Simulation summary

## AlZnAu2La, (100) slab, approx. thickness 8 Å, Ge instead of the outermost Al
HSE06 hybrid DFT results
calculated band-gap energy: 0.00 eV

## Ir8Fe3, (100) slab, roughly 8 Å in thickness, a {510} face of the cubic parent, outermost iridium substituted with platinum
HSE06 hybrid DFT results
calculated band-gap energy: 0.00 eV

## RuPdGa2 (space group P4/mmm), (110) surface, 4.3 Å film
r2SCAN meta-GGA results
calculated band-gap energy: 0.00 eV

## chalcopyrite CuBSe2 (space group I-42d), (110) surface, 9.3 Å film
r2SCAN meta-GGA results
calculated band-gap energy: 1.34 eV

## columbite-type SnO2, (1 1 0) facet, slab thickness = 11.0 Å
DFT (PBEsol) results
calculated band-gap energy: 1.15 eV
lab value: SnO2 (Pbcn): band gap 3.74 eV (film, optical transmission)

## AgAu4Nb (space group P4/mmm), (1 1 0) facet, slab thickness = 4.1 Å
HSE06 hybrid DFT results
calculated band-gap energy: 0.00 eV

## Ag5Pt6 (space group C2/m)
r2SCAN meta-GGA results
calculated band-gap energy: 0.00 eV

## Ti2Sn3S6Se4 (space group C2/m)
vdW-DF-cx results
calculated band-gap energy: 0.00 eV